{"compound": "V2Fe4ZnSi", "space_group": "P4/mmm", "system": "(112) facet", "method": "r2SCAN meta-GGA", "vacuum work function [eV]": 4.65}
{"compound": "HgTi2Te4", "space_group": "Fd-3m", "method": "r2SCAN meta-GGA", "highest magnetic moment on any atom [μ_B]": 0.94, "μ_0M_s [T]": 0.11, "absolute spin polarisation at the Fermi level [%]": 95, "energy gain of the FM state over the most stable alternative spin configuration [meV per magnetic atom]": 4}
{"compound": "Mg2BeSi3N6", "space_group": "Pna21", "method": "r2SCAN meta-GGA", "density [g/cm³]": 3.18, "decomposition energy ΔE_d (compound minus competing phases) [meV/atom]": 43, "cohesive energy [eV atom⁻¹]": 5.50}
{"compound": "Y2GeTe4", "space_group": "P4/mmm", "method": "r2SCAN+rVV10", "E_form [eV atom⁻¹]": -1.04}
{"compound": "CaFeCoAl2", "space_group": "I-4m2", "method": "r2SCAN meta-GGA", "density [g/cm³]": 4.02, "decomposition energy ΔE_d (compound minus competing phases) [meV/atom]": 340, "cohesive energy [eV atom⁻¹]": 3.74, "N(E_F) [per eV per atom]": 0.52}
{"compound": "MgAu2S2", "space_group": "C222", "method": "r2SCAN+rVV10", "total magnetic moment per atom [μB per atom]": 0.00}
{"compound": "HfMo2", "space_group": "I4/mmm", "method": "r2SCAN meta-GGA", "total magnetic moment per atom [μB per atom]": 0.00}
{"compound": "LiY2ZrON3", "space_group": "R3m", "method": "r2SCAN+rVV10", "V/N [A^3/atom]": 13.3}
{"compound": "IrAg", "space_group": "P4/nmm", "method": "r2SCAN meta-GGA", "E_form [eV atom⁻¹]": 0.04}
{"compound": "Sc6Ga2N", "space_group": "Fm-3m", "method": "r2SCAN meta-GGA", "V/N [A^3/atom]": 18.8}
{"compound": "Li2Mn(CO3)2(O2)", "space_group": "P-1", "method": "r2SCAN+U", "decomposition energy ΔE_d (compound minus competing phases) [meV/atom]": 78}
{"compound": "lithium metaborate", "space_group": "Pna21", "measured": "LiBO2 (P21/c): volume = 9.26 Å³/atom (diffraction)", "method": "PBE0", "V/N [A^3/atom]": 7.1}
{"compound": "Pd8Si", "space_group": "C2/m", "method": "r2SCAN meta-GGA", "remark": "the magnetic order is undecided", "highest magnetic moment on any atom [μ_B]": 0.24, "μ_0M_s [T]": 0.06, "absolute spin polarisation at the Fermi level [%]": 38, "energy gain of the FM state over the most stable alternative spin configuration [meV per magnetic atom]": 0.0}
{"compound": "MgGa2GeN4", "space_group": "I-42m", "method": "r2SCAN meta-GGA", "density [g/cm³]": 5.27, "decomposition energy ΔE_d (compound minus competing phases) [meV/atom]": 24, "cohesive energy [eV atom⁻¹]": 4.47}
{"compound": "Mg5Mn3O8", "space_group": "R-3m", "method": "r2SCAN+U", "total magnetic moment per atom [μB per atom]": 0.00}
{"compound": "Th3Ga2S2", "space_group": "R-3m", "method": "the RPA on the bulk modulus (on r2SCAN's orbitals)", "random phase approximation (RPA) bulk modulus B [GPa]": 119}
{"compound": "Fe6Pd", "space_group": "C2/m", "method": "r2SCAN meta-GGA", "density [g/cm³]": 8.47, "decomposition energy ΔE_d (compound minus competing phases) [meV/atom]": 15, "cohesive energy [eV atom⁻¹]": 4.61, "N(E_F) [per eV per atom]": 0.43}
{"compound": "LiCuNi3O8", "space_group": "R-3m", "method": "r2SCAN+U", "V/N [A^3/atom]": 10.2}
{"compound": "Y7Co5Ni12", "space_group": "P-3m1", "method": "DFT (PBEsol)", "density [g/cm³]": 7.90, "decomposition energy ΔE_d (compound minus competing phases) [meV/atom]": 33, "N(E_F) [per eV per atom]": 1.01}
{"compound": "Al2TiTe5", "space_group": "C2/m", "method": "r2SCAN+rVV10", "density [g/cm³]": 4.87, "decomposition energy ΔE_d (compound minus competing phases) [meV/atom]": 39, "cohesive energy [eV atom⁻¹]": 3.72, "N(E_F) [per eV per atom]": 0.37}
{"compound": "Pb3Sb2", "space_group": "R-3m", "system": "no spin", "method": "r2SCAN+rVV10", "E_form [eV atom⁻¹]": -0.04}
{"compound": "copper(II) metasilicate", "space_group": "Cmcm", "measured": "CuSiO3 (dehydrated dioptase, R-3): band gap = 3.52 eV (powder, 300 K, UV-VIS reflectance)", "method": "r2SCAN+U", "calculated bandgap [eV]": 2.24}
{"compound": "GaTe2O4F3", "space_group": "Pc", "method": "HSE06+D3", "E_form [eV atom⁻¹]": -1.63}
{"compound": "Y2Tc2O7", "space_group": "Fd-3m", "method": "HSE06 hybrid DFT", "calculated smallest valence-to-conduction band separation at the same k-point [eV]": 2.92, "calculated fundamental gap including spin–orbit effects [eV]": 2.84}